With r2SCAN+U, we obtain for the random-alloy phase of SrV₀.₅Ge₀.₅O₃ (Pm3̄m, No. 221) a volume per atom of 11.3 Å³/atom. With r2SCAN meta-GGA, we obtain for the random-alloy phase of SrAg₀.₂₅Cu₀.₇₅As (P6₃/mmc, No. 194) a volume per atom of 23.0 Å³/atom. Calculations on BaGa₂Br₆ (R3, No. 146) with r2SCAN+rVV10 yield a volume per atom of 35.2 Å³/atom. Calculations on Cs₂SnSe₂S (C2/m, No. 12) with r2SCAN+rVV10 yield a volume per atom of 38.3 Å³/atom. Calculations on the random-alloy phase of Pt₀.₉₄₃Po₀.₀₅₇S₂ (P3̄m1, No. 164) with r2SCAN+rVV10 yield a volume per atom of 19.3 Å³/atom. Calculations on the random-alloy phase of ZnTe₀.₄₈₉Se₀.₅₁₁ (F4̄3m, No. 216) with r2SCAN+rVV10 yield a volume per atom of 25.1 Å³/atom. Experimentally, Ag7AsS6 (P213) has a volume of 20.52 Å³/atom (diffraction). Calculations on Ag7AsS6 (P213) with r2SCAN meta-GGA yield a volume per atom of 20.7 Å³/atom. With r2SCAN meta-GGA, we obtain for the random-alloy phase of Nb₀.₂₂₂Cr₀.₇₇₈Si₂ (P6₂22, No. 180) a volume per atom of 12.3 Å³/atom. With r2SCAN+rVV10, we obtain for Pb₇SnTe₈ (Fm3̄m, No. 225) a volume per atom of 33.9 Å³/atom. With r2SCAN+rVV10, we obtain for the random-alloy phase of Y₄.₅Zr₁.₅FeSb₂ (P6̄2m, No. 189) a volume per atom of 25.6 Å³/atom. Experimentally, LaFe4P12 (Im-3) has a volume of 14.13 Å³/atom (diffraction). With r2SCAN meta-GGA, we obtain for filled skutterudite LaFe₄P₁₂ a volume per atom of 14.0 Å³/atom. Calculations on the random-alloy phase of AgAl₀.₂₅Ga₀.₇₅Se₂ (I4̄2d, No. 122) with r2SCAN meta-GGA yield a volume per atom of 24.8 Å³/atom. With r2SCAN meta-GGA, we obtain for the random-alloy phase of Zn₀.₈₇₅Cr₀.₁₂₅O (P6₃mc, No. 186) a volume per atom of 11.8 Å³/atom. Calculations on CaPb3Br8 (R-3m) with r2SCAN+rVV10 yield a volume per atom of 34.5 Å³/atom. With r2SCAN+rVV10, we obtain for Sb₁₆Se₂₁S₃ (P1̄, No. 2) a volume per atom of 27.6 Å³/atom. Measurements on CuGeO3 (Pmma) find a volume of 11.95 Å³/atom (diffraction). Calculations on CuGeO₃ (R3̄, No. 148) with r2SCAN meta-GGA yield a volume per atom of 17.0 Å³/atom. Calculations on BaGe2O5 (Cmce) with r2SCAN meta-GGA yield a volume per atom of 12.3 Å³/atom. Calculations on Pd₂ZrTe₃ (P2₁/m, No. 11) with r2SCAN+rVV10 yield a volume per atom of 25.7 Å³/atom. With r2SCAN+rVV10, we obtain for La3CuSnSe7 (P63) a volume per atom of 26.2 Å³/atom. Calculations on the random-alloy phase of Pt₃Ge₀.₂₅Ga₀.₇₅ (I4/mcm, No. 140) with r2SCAN meta-GGA yield a volume per atom of 15.0 Å³/atom. With r2SCAN+rVV10, we obtain for the random-alloy phase of CdSe₀.₇₅Te₀.₂₅ (P6₃mc, No. 186) a volume per atom of 29.9 Å³/atom. With r2SCAN meta-GGA, we obtain for Li3Sr3Ni4N4 (Immm) a volume per atom of 16.7 Å³/atom. Calculations on the random-alloy phase of Al₁.₈₇₅Dy₀.₁₂₅O₃ (R3̄c, No. 167) with r2SCAN meta-GGA yield a volume per atom of 8.8 Å³/atom. Calculations on the random-alloy phase of Mo₃Se₂Te₂ (R3̄, No. 148) with r2SCAN meta-GGA yield a volume per atom of 24.3 Å³/atom. Calculations on the random-alloy phase of Sn₀.₇₃₃Y₀.₂₆₇Te (Fm3̄m, No. 225) with r2SCAN+rVV10 (remark: The cell didn't keep the structure that is given, since its atoms moved up to 1.8 Å from their sites and it was strained by 9%, so its values are those of a distorted form) yield a volume per atom of 33.4 Å³/atom. With r2SCAN meta-GGA, we obtain for double perovskite La₂MgPtO₆ a volume per atom of 12.5 Å³/atom. Calculations on Hg₂(H₄TeO₆)(H₆TeO₆)·2H₂O (P1̄, No. 2) with r2SCAN+rVV10 yield a volume per atom of 10.2 Å³/atom. With r2SCAN+rVV10, we obtain for Sn₂SeS (R3m, No. 160) a volume per atom of 27.9 Å³/atom. Calculations on a random alloy of Ti3Al0.25Ge0.75C2 (P63/mmc) with r2SCAN meta-GGA yield a volume per atom of 12.3 Å³/atom. With r2SCAN meta-GGA, we obtain for Ca₂CuFeO₃Se (P4/nmm, No. 129) a volume per atom of 14.1 Å³/atom. Calculations on the random-alloy phase of Cu₂Hg₀.₅Fe₀.₅SiS₄ (Pmn2₁, No. 31) with r2SCAN meta-GGA yield a volume per atom of 18.5 Å³/atom. Calculations on Sc12Ni6Ge (Im-3) with r2SCAN meta-GGA yield a volume per atom of 18.8 Å³/atom.